Simulation summary

[HSE06] AgCuIn2Se4 (I-4), pressure: 4 GPa: computed minimum direct band gap = 0.968 eV; vs lab value: AgCuIn2Se4 (alloy, I-42d): band gap = 1.09 eV (film, 300 K, optical transmission)
[PBEsol] TiIrRhIn (I-4m2): electron-phonon resistivity at 300 K = 13 μΩ-cm
[LDA] BaSr2CaSe4 (Cmmm): volume = 29 A^3/atom
[HSE06] ScZn2Al3 (P6/mmm) (remark: without LO-TO splitting): ω_max(Γ) = 429 cm^-1
[HSE06] SrZn2GaSi (I4mm): C33 = 137.3 GPa, C44 = 61.47 GPa, ν (Hill average) = 0.169, longitudinal sound velocity vl (polycrystalline) = 4.997 km/s, vt (polycrystal) = 3.153 km/s, Debye temperature derived from elastic moduli = 381.3 K
[mBEEF] TiSnS3Se (C2/m) (remark: doubtful: the gap is so narrow that the bands may be crossed or inverted): computed band gap = 0.1 eV
[PBEsol] MoPt2-type CrNi2 (Immm): minimum optical phonon frequency ω_min at the Γ point (imaginary modes negative) = 192.9 cm^-1
[r2SCAN+D3(BJ)-ATM] Sn2OFBr (Cmme), under +1.8% shear between [010] and [001] (remark: without LO-TO splitting): ω_max(Γ) = 430 cm^-1
[r2SCAN] Pb2SnS2Te (P-3m1): ΔEf = -0.5 eV/atom
[r2SCAN] Sr2YAgTe4 (P2/m): directional harmonic mean hole mass ⟨1/mh*⟩⁻¹ = 0.451 m_e
[r2SCAN+D3(BJ)] Y2ZrN3 (P-3m1), pressure: 4 GPa: computed band gap = 0.0 eV
[PET-OMAD-S (machine-learned potential)] SrCa2Ag2Zn (C2/m): vt (polycrystal) = 1.966 km/s, Debye temperature derived from elastic moduli = 221.7 K
[r2SCAN] YInGa2N4 (I-4), -3.6% (001) biaxial strain: εzz (z normal to the (001) plane) = 5.356 %
[PBEsol] Ni6BSi2 (P-62m): volume = 10 A^3/atom; vs lab value: volume = 10.38 Å³/atom (diffraction)
[r2SCAN+D3(BJ)-ATM] TiSi5C6 (P3m1): volume = 11 A^3/atom
[rVV10] YTiO (P4/nmm) (remark: without LO-TO splitting): ω_max(Γ) = 342 cm^-1
[LDA] La2ScSbTe6 (Cm): computed minimum direct band gap = 0.726 eV
[LDA] zincblende gallium arsenide (F-43m), under +0.75% shear between [110] and [001]: computed minimum direct band gap = 0.421 eV; vs lab value: unstrained GaAs (sphalerite, F-43m): band gap = 1.43 eV (at Γ)
[PBEsol] YBiCu2O4 (P-3m1), (1+1) SL: optical absorption threshold at 10 per micron = 2.287 eV, R(589 nm) = 24.86 %, 589 nm refractive index = 2.961, extinction coefficient at 589 nm = 0.272, 193 nm refractive index = 1.595, extinction coefficient at 193 nm = 1.335
[B3LYP] MgCd2Zn3O6 (P3m1): computed minimum direct band gap = 1.777 eV
[PBEsol+D3(BJ)] indium phosphate (InPO4) (Cmmm), under +3.6% shear between [010] and [100]: computed band gap = 1.1 eV; vs lab value: unstrained InPO4 (orthorhombic, Cmcm): band gap = 4.5 eV
[PBEsol] ZnWN2 (P63/mmc), -2.25% (10-10) biaxial strain: volume = 9 A^3/atom
[r2SCAN] Na2AcLuTe4 (P2/m) (remark: without LO-TO splitting): ω_max(Γ) = 157 cm^-1
[PET-MAD-S 1.6 (machine-learned potential)] LiTaIrAl (F-43m), +3% (001) biaxial strain: strain-induced change in total energy = 17.89 meV per atom, average in-plane stress (σxx + σyy)/2 (tensile > 0) = 6.526 GPa